{"compound": "TaCoB", "space_group": "P-62m, #189", "system": "non-spin-polarized", "method": "r2SCAN", "volume [Å³ per atom]": 10.7}
{"compound": "Rh2OS2", "space_group": "R-3m", "method": "r2SCAN+rVV10", "volume [Å³ per atom]": 14.6}
{"compound": "Ti5As2", "space_group": "Pmc2_1, #26", "method": "r2SCAN+rVV10", "volume [Å³ per atom]": 16.0}
{"compound": "CaMgFeTe3", "space_group": "P1", "method": "r2SCAN", "volume [Å³ per atom]": 29.5}
{"compound": "RbScS2", "space_group": "R-3m, #166", "method": "r2SCAN+rVV10", "volume [Å³ per atom]": 24.0, "experiment": "volume 23.98 Å³/atom (293 K, diffraction)"}
{"compound": "NaRh2NbO6", "space_group": "P6_3/m, #176", "method": "r2SCAN", "volume [Å³ per atom]": 11.4}
{"compound": "SnVF4", "space_group": "C2/m, #12", "method": "r2SCAN+U+rVV10", "volume [Å³ per atom]": 16.2}
{"compound": "PtAu2MoO6", "space_group": "C2/c", "method": "r2SCAN", "volume [Å³ per atom]": 15.4}
{"compound": "Y2CoVN4", "space_group": "C2/m, #12", "method": "r2SCAN", "volume [Å³ per atom]": 11.7}
{"compound": "RhSbTeO6", "space_group": "P2_1/c, #14", "method": "r2SCAN+rVV10", "volume [Å³ per atom]": 12.2}
{"compound": "Sc3Ni8Zn5", "space_group": "Pm-3m, #221", "method": "r2SCAN", "volume [Å³ per atom]": 12.9}
{"compound": "Pt3GeSe5", "space_group": "Cm, #8", "method": "r2SCAN+rVV10", "volume [Å³ per atom]": 20.0}